Simulation summary

According to r2SCAN+SOC, Pt₄Ge (space group Cmmm) has a volume of 16.1 Å³/atom.

At the HSE06 level, chalcopyrite copper indium diselenide shows a volume of 24.9 Å³/atom. In experiments on it, the volume is 24.26 Å³/atom (diffraction).

According to MACE-MPA-0 (machine-learned potential), ordered Ti₃RuZn₀.₅Cd₁.₅ (space group I4mm) (remark: doubtful: it relaxed to a cell whose proportions differ from the given one's by over 8%) has a volume of 17.1 Å³/atom.

According to mBEEF, Ir2InGa (space group P4/mmm) has a volume of 14.9 Å³/atom.

At the PBEsol level, Ba₂Ca₂Ag₃AuBi₄ (space group Cm) shows a volume of 28.5 Å³/atom.

At the HSE06 level, HfIr2B2 (space group I4/mmm) shows a volume of 12.2 Å³/atom.

At the r2SCAN level, KAgZn₃S₄ (space group Cm) shows a volume of 21.6 Å³/atom.

At the GAM level, Zr₆WPt (space group I4/mmm) (uniaxial strain ε = -2.4% along [110]) shows a volume of 21.0 Å³/atom.